Computed values

compound & symmetry & system & method & remark & result & measured \\
\hline
NbWMoS6 & P3m1 & +1.5% uniaxial strain along [11-20] & GFN1-xTB (tight binding) & doubtful: it relaxed to a cell whose proportions differ from the given one's by over 8% & atomic volume 16.9 Å3/atom & - \\
Cs6BiSbS6 & R3m & - & PET-OMAD-S (machine-learned potential) & - & G$_{H}$ 3.92 GPa; Hill Young's modulus E$_{H}$ 10.42 GPa; elastic stiffness constant C$_{11}$ 14.45 GPa; elastic stiffness constant C$_{12}$ 2.87 GPa; elastic stiffness constant C$_{13}$ 14.07 GPa; elastic stiffness constant C$_{33}$ 33.11 GPa & - \\
Co$_{2}$Ga$_{2}$Ir$_{2}$RuZn & P4mm & - & BEEF-vdW & - & mean density of states in a window of roughly ±0.2 eV centred on E$_{F}$ 0.424 states/eV per atom; electron spin polarization in an energy window around E$_{F}$ 22.70 %; maximum site-projected spin moment 1.615 μ_B & - \\
ScPb2TaO6 & P4/mcc & - & DD-r2SCANH & - & calculated electronic band gap 3.49 eV & - \\
BST50 & R3m & - & BEEF-vdW & - & calculated lowest direct bandgap 2.454 eV & BaSrTi2O6 (alloy, Pm-3m): smallest direct gap = 3.96 eV (film, optical transmittance) \\
Ba$_{2}$O$_{6}$RuSr & Fm$\bar{3}$m & - & optB88-vdW & - & total magnetic moment per atom 0.20 μ_B/atom & - \\
AgPd$_{3}$Sc$_{2}$ & P4mm & -2% biaxial strain in the (001) plane & LDA & - & calculated electronic band gap 0.00 eV & - \\
CuLi$_{8}$ & I4/mmm & -1% biaxial strain in the (100) plane & PBEsol & - & atomic volume 17.2 Å3/atom & - \\
Sb$_{4}$Zr$_{3}$ & I4/mmm & - & r2SCAN & - & ΔE$_{f}$ -0.63 eV per atom & - \\
AlBaO$_{4}$Pr & Cmcm & - & r2SCAN & - & ΔE$_{f}$ -3.35 eV per atom & - \\
Sr2ZrTaO6 & Fm-3m & - & PBEsol & - & min. optical phonon freq. at Γ (imag. as negative) -135.3 1/cm & - \\
Nb$_{4}$Pt$_{3}$Rh & Pmmm & - & PET-OMat-S (machine-learned potential) & - & min. optical phonon freq. at Γ (imag. as negative) 89.49 1/cm & - \\
scheelite-type barium tungstate & - & +6.75% shear strain between [001] and [110] & HSE06 & - & calculated electronic band gap 6.32 eV & - \\
Cu$_{3}$Pd$_{4}$Pt & Pmmm & - & PBEsol & - & incompressibility 200 GPa & - \\
Se$_{2}$SnZn & P3m1 & - & HSE06 & doubtful: it includes the strain energy of another functional's geometry & ΔE$_{f}$ -0.49 eV per atom & - \\
Sn2MoSe2Te4 & P3m1 & - & rev-vdW-DF2 & - & mean density of states in a window of roughly ±0.2 eV centred on E$_{F}$ 0.496 states/eV per atom & - \\
AlF$_{6}$NiTl & P312 & - & HSE06 & - & maximum site-projected spin moment 1.790 μ_B & - \\
SiTe$_{3}$ & P4/mmm & - & HSE06 & doubtful & mean density of states in a window of roughly ±0.2 eV centred on E$_{F}$ 0.337 states/eV per atom; ⟨v$_{F}$⟩ 13.23 10⁵ m/s & - \\
Cd2Sn2TeSSe2 & Cm & - & rev-vdW-DF2 & - & volumetric mass density 5.984 g/cc; mean nearest-neighbor separation 2.776 Å; lattice parameter a 14.92 Å; cell parameter along the b axis 4.089 Å; lattice parameter c 8.204 Å; conventional-cell β 120.1 degrees & - \\
Cd$_{5}$Se$_{5}$TeZn & Pmm2 & - & HSE06 & - & calculated lowest direct bandgap 1.323 eV & - \\
NiSn$_{2}$U$_{2}$Zn & P$\bar{6}$m2 & - & PBEsol & - & atomic volume 19.2 Å3/atom & - \\
Pb₃STeSe & C2/m, No. 12 & -1.2% biaxial strain in the (100) plane & LDA & - & calculated lowest direct bandgap 0.445 eV & - \\
Cs3AsO4 & Imm2 & - & HSE06 & - & ΔE$_{f}$ -1.71 eV per atom & Cs3AsO4 (phase not stated): formation enthalpy = -1668.5 kJ/mol (298.15 K) \\
Be$_{5}$Cd$_{3}$S$_{4}$Se$_{4}$ & P3m1 & at 8 GPa & sX-LDA & - & calculated lowest direct bandgap 1.169 eV & - \\